Calculated properties

crystal; symmetry; case; theory; remark; result; measured
C2 Hf1 Si1; Cm; -; SevenNet-0 (machine-learned potential); -; average volume per atom 12.4 Å^3/atom; -
Cl6 Cs2 Pd1; Fm-3m; -; PET-MAD-S 1.6+D3(BJ) (machine-learned potential); -; lowest zone-centre optic mode frequency (negative when imaginary) 71.35 cm⁻¹; -
P; -; atomically thin sheet, under an in-plane biaxial strain of +0.8%; PBE; -; calculated band gap 1.00 eV; -
ordered W0.5Mo0.5Se2; P-3m1; ε_[11-20] = -1%, uniaxial; MACE-MPA-0+D3(BJ) (machine-learned potential); -; average volume per atom 20.4 Å^3/atom; -
gamma-CuI; -; under 8 GPa; PET-OMAD-S+D3(BJ) (machine-learned potential); -; average volume per atom 22.8 Å^3/atom; CuI (F-43m) at ambient pressure: volume 29.08 Å³/atom (diffraction)
Al3 As2 Ga1 Sb2; Amm2; -; PBE; -; E_form -0.28 eV per atom; -
Ge2 Nb1 Si2 Ti3; Pmm2; -0.8% (001) biaxial strain; PBEsol; -; average volume per atom 15.3 Å^3/atom; -
CoPtPd2Si4; Pm; -; PET-OMat-S (machine-learned potential); -; lowest zone-centre optic mode frequency (negative when imaginary) 79.40 cm⁻¹; -
C2 Fe1 N2 S2; P-1; -; optB88-vdW; -; maximum atom-resolved spin moment 1.820 μ_B; C2 Fe1 N2 S2 (C2/m): ordered moment 4.95 μB (for Fe, 10 K, neutron powder diffraction)
Ba2CaHf3O9; P4/mmm; -; PBE0@PBE; -; calculated band gap 6.06 eV; -
In1 S1; -; atomically thin sheet; HSE06@PBE; -; calculated band gap 2.76 eV; -
Mo1 O8 Ti2 W1; Cm; -; r2SCAN; -; average distance from the Mo site to its 6 nearest neighbors 2.029 Å; -
spinel Fe2GeO4; -; -; r2SCAN; -; "density 5.592 g/cm^3; average nearest-neighbor distance ⟨dNN⟩ 1.877 Å; lattice parameter a 8.387 Å; average distance from the Fe site to its 6 nearest neighbors 2.116 Å"; density 5.51 g/cm³ (spinel, calculated from cell), a = 8.411 Å (spinel, normal spinel)
Hf2S3Se; P3m1; -; PBE+D3(BJ); doubtful; average volume per atom 22.6 Å^3/atom; -
SnSTe; P21/m; +3% biaxial strain in the (010) plane, other dimensions held; PBE+D3(BJ); -; calculated band gap 0.00 eV; -
Fe1 Ru1; Fd-3m; -; r2SCAN; "not the ground state; doubtful: it includes the strain energy of another functional's geometry"; total energy with respect to the R-3m-ordered phase -2.404 meV atom⁻¹; -
NiSi2; Fm-3m; at 4 GPa; PBE; -; calculated band gap 0.00 eV; -
wurtzite ZnO; -; ε_[11-20] = +1.5%, uniaxial; PBEsol; -; average volume per atom 11.8 Å^3/atom; unstrained ZnO (P63mc): volume 11.90 Å³/atom (298 K, diffraction)
Ni4 Zn1 Zr1; F-43m; ε_[001] = -1.6%, uniaxial; PW91; -; D(E) averaged from about 0.2 eV below to about 0.2 eV above EF 0.606 states/eV per atom; -
AlP2N3; Fmm2; -; r2SCAN+rVV10; -; "density 3.330 g/cm^3; average nearest-neighbor distance ⟨dNN⟩ 1.717 Å; lattice parameter a 5.105 Å; unit cell dimension b 7.997 Å; unit-cell parameter c 6.399 Å; average distance from the P site to its 3 nearest neighbors 1.709 Å"; -
Ag2LiScBr6; Fm-3m; at 6 GPa; PBE; doubtful; harmonic mean of the directional hole effective masses 0.929 m_e; -
C4 Ge1 Si3 Sn2; Cm; -; r2SCAN; doubtful: the k-mesh, or the interpolation on it, may be too coarse; D(E) averaged from about 0.2 eV below to about 0.2 eV above EF 0.097 states/eV per atom; -
CuPbBi2; P4/mmm; -; PBE; -; "D(E) averaged from about 0.2 eV below to about 0.2 eV above EF 0.474 states/eV per atom; ⟨vF⟩ 9.382 10⁵ m/s"; -
C1 In2 O1; P4/mmm; +2% equibiaxial strain in (001), other strain components zero; PBE+D4; -; "D(E) averaged from about 0.2 eV below to about 0.2 eV above EF 0.171 states/eV per atom; ⟨vF⟩ 7.484 10⁵ m/s"; -